MnFe2Ni3 (Pmmm) / PBEsol / volume 10.8 Å³ per atom
Gd2Mo2O7 (Fd-3m) / SCAN / magnetic moment 1.64 μB per atom; vs expt.: saturation moment per atom = 1.436 μB (cubic pyrochlore, powder, 2.5 K, magnetisation)
Ag$_{5}$CuSn$_{2}$ (Pmm2, no. 25), +2.4% [100] uniaxial strain / PET-MAD-S 1.6 (machine-learned potential) / volume 18.2 Å³ per atom
SiO2 (C2/c), +1.5% uniaxial strain along [001] / non-SCC DFTB (tight binding) / volume 14.1 Å³ per atom; vs expt.: unstrained SiO2 (C2/c): volume = 17.22 Å³/atom (diffraction)
tetragonal zircon BiVO4 (I41/amd), -2.4% uniaxial strain along [110] / SevenNet-0 (machine-learned potential) / volume 14.8 Å³ per atom; vs expt.: unstrained BiVO4 (I41/amd): volume = 14.63 Å³/atom (diffraction)
K3W4O12 (Im-3m), +1% uniaxial strain along [001] / PET-MAD-S 1.6 (machine-learned potential) / energy relative to the unstrained cell 1.425 meV/atom / uniaxial stress, positive in tension 3.632 GPa
Cd5SSe4 (R3m) / PBE / hole mass (harmonic mean over directions) 0.183 m_e
Sn2GeSiO8 (Cmm2) / r²SCAN+D3(BJ) / electron effective mass 0.26 electron masses
w-boron nitride, +1% (0001) biaxial strain / LDA (remark: without LO-TO splitting) / highest zone-center phonon 1123 cm⁻¹; vs expt.: unstrained BN (hexagonal, P63/mmc): highest zone-centre phonon = 1370 cm⁻¹ (Lorentz oscillator parameters from literature infrared data)
V$_{2}$HfTa$_{2}$C$_{5}$ (Immm, no. 71), -1.6% (010) biaxial strain / r2SCAN / lattice constant a 3.056 Å / lattice constant b 4.437 Å / lattice constant c 15.20 Å / density 11.32 g/cm³ / mean distance to the nearest neighbour 2.121 Å / shortest distance from Ta to its first shell of neighbours 2.143 Å
K$_{4}$SnS$_{4}$ (P-43m, no. 215), +1.5% biaxial (001) strain at constant perpendicular cell length / RPBE / electron effective mass 0.44 electron masses
Li4Mg8Gd (C2/m) / PBE+U / formation energy 0.00 eV per atom